Simulation summary

1. Ga3PAs2 (P3m1), +3.38% shear strain between [1-100] and [0001]: HSE06@PBE theoretical VBM–CBM gap 1.5 eV
2. Ga₃AsP₂O₁₂ (C2, monoclinic): DFT-LDA theoretical VBM–CBM gap 3.8 eV
3. TiCu₃Al₈ (C222, orthorhombic): EAM (force field) (remark: doubtful: it relaxed to a cell whose proportions differ from the given one's by over 8%; without LO-TO splitting) highest phonon wavenumber at q = 0 (without LO–TO splitting) 322 cm⁻¹
4. SiPt (I4̄m2, tetragonal), same cell size and shape as SiSn: WC DOS within ~0.2 eV of E_F 0.631 states/eV per atom, average band velocity magnitude at E_F 6.126 10⁵ m/s
5. InGa₂Sb₃ (P6₃mc, hexagonal): SevenNet-l3i5+D3(BJ) (machine-learned potential) (remark: without LO-TO splitting) highest phonon wavenumber at q = 0 (without LO–TO splitting) 193 cm⁻¹
6. Sr₂CaTi₂O₇ (I4mm, tetragonal): GGA-PBE a-axis length 3.921 Å, unit cell dimension c 20.15 Å, mass density 4.535 g/cc, mean NN distance 2.096 Å, shortest center-to-vertex distance in the Ca coordination polyhedron 2.372 Å, first-shell Ca bond distance (max.) 2.782 Å
7. ZrTiSi2 (Pmmm), at 8 GPa: GGA-PBEsol first-shell Zr bond distance (max.) 2.844 Å, relative volume change -5.340 %
8. Al₇P₆As (Cm, monoclinic): GFN1-xTB (tight binding) modulus of rigidity (Hill average) 36.62 GPa, aggregate Young's modulus Y (VRH) 93.46 GPa, isotropic Poisson ratio (VRH) 0.276, empirical Vickers hardness estimate 5.529 GPa, longitudinal wave speed c_L in a polycrystal 6.903 km/s, shear sound speed (polycrystalline) 3.839 km/s
9. ordered Ga₀.₇₅Al₀.₂₅Sb (Cc, monoclinic): GGA-PBEsol mean atomic volume 29 Å3/atom
10. NbTi₅C₂N₂ (C2, monoclinic), (001) plane strained biaxially by +2%: r²SCAN mean atomic volume 12 Å3/atom
11. Cr2GaAs (P21): PET-OMat-S (machine-learned potential) E_form 0.0 eV atom⁻¹
12. yttrium tantalate (YTaO₄) (P4̄m2, tetragonal), 12 GPa: AM05 theoretical smallest valence-to-conduction band gap at the same k-point 2.658 eV; vs measured: YTaO4 (C2/c) at ambient pressure: optical gap 5.0 eV (single crystal, absorption edge from Tauc plots of polarized transmittance)
13. Cs2SeBr6 (Fm-3m), +0.5% biaxial strain in the (001) plane: GGA-PBEsol lowest zone-centre optic mode frequency (negative when imaginary) 36.54 cm⁻¹, mean clamped-ion dielectric constant 4.462, zero-frequency electronic refractive index (directional average) 2.112, birefringence (n_e − n_o) 0.003
14. Hf2CGe (Imm2): r²SCAN DOS within ~0.2 eV of E_F 0.664 states/eV per atom, average band velocity magnitude at E_F 3.467 10⁵ m/s
15. WGeO₄ (P2/c, monoclinic): HSE06@PBE theoretical VBM–CBM gap 3.2 eV
16. In₂PtBi₂ (C2/c, monoclinic), (001) plane strained biaxially by +2.4%: GGA-PBE (remark: doubtful) DOS within ~0.2 eV of E_F 0.544 states/eV per atom
17. Y₂ReO₅ (P4/n, tetragonal): GGA-PBE hole effective mass m_h* harmonically averaged over directions 1.773 m₀
18. ordered In₀.₅Ga₀.₅S₀.₅Se₀.₅ (R3m, rhombohedral): r²SCAN+rVV10 conduction-band effective mass 0.14 m₀
19. chromium trioxide (CrO₃) (Ama2, orthorhombic): r²SCAN+D3(BJ) mean atomic volume 14 Å3/atom; vs measured: volume 14.71 Å³/atom (diffraction)
20. NbWTiVO₈ (Cm, monoclinic): r²SCAN theoretical VBM–CBM gap 0.0 eV
21. Sr2ScMn3O7 (Pmmm): PBE+U E_form -2.6 eV atom⁻¹
22. Ag₃In₃SnSb (Pm, monoclinic): PET-OMAD-S (machine-learned potential) lowest zone-centre optic mode frequency (negative when imaginary) 41.88 cm⁻¹
23. Pt₇PdGeSi₇ (Pm, monoclinic): r²SCAN DOS within ~0.4 eV of E_F 0.236 states/eV per atom
24. HfSe2, sheet: HSEsol theoretical VBM–CBM gap 1.3 eV
25. P, sheet, +1.6% uniaxial strain along a shortest lattice vector, other dimensions held: PET-OMat-S (machine-learned potential) strain energy 2.744 meV per atom, σ_2D (uniaxial, tensile positive) 1.444 N/m
26. LiFeNO₄ (Pnma, orthorhombic): rev-vdW-DF2 (remark: not the ground state; doubtful: it includes the strain energy of another functional's geometry) E_form -0.8 eV atom⁻¹
27. ordered Hf₀.₅Zr₀.₅W₀.₅Mo₁.₅ (R3m, rhombohedral), (0001) plane strained biaxially by -1.5%: GGA-PBE DOS within ~0.2 eV of E_F 0.499 states/eV per atom
28. hafnium silicate (HfSiO₄) (C2, monoclinic), 4 GPa: HSE06@PBE theoretical VBM–CBM gap 6.9 eV; vs measured: HfSiO4 (amorphous) at ambient pressure: band gap 6.0 eV
29. CrPdOSe (Pm, monoclinic), -1.5% [100] uniaxial strain: PET-OMat-S (machine-learned potential) (remark: doubtful: it relaxed to a cell whose proportions differ from the given one's by over 8%) mean atomic volume 16 Å3/atom
30. tantalum carbide (TaC) (F4̄3m, cubic): r²SCAN+rVV10 DOS within ~0.2 eV of E_F 0.317 states/eV per atom, average band velocity magnitude at E_F 7.647 10⁵ m/s, modulus of rigidity (Hill average) 91.85 GPa, aggregate Young's modulus Y (VRH) 244.4 GPa, energy difference ΔE vs. the rock salt (B1) structure 533.2 meV per atom; vs measured: TaC (Fm-3m): shear modulus 221 GPa, Young's modulus 560 GPa
31. lithium bromide (LiBr) (Fm3̄m, cubic), same cell size and shape as LiCl: LDA (VWN) theoretical VBM–CBM gap 5.5 eV; vs measured: unstrained LiBr (rock salt, Fm-3m): band gap 7.6 eV (mostly low-temperature values)
32. CeLaCo₂Si₂ (P4mm, tetragonal), (001) plane strained biaxially by -1%: GGA-PBEsol strain component in the direction normal to (001) 1.292 %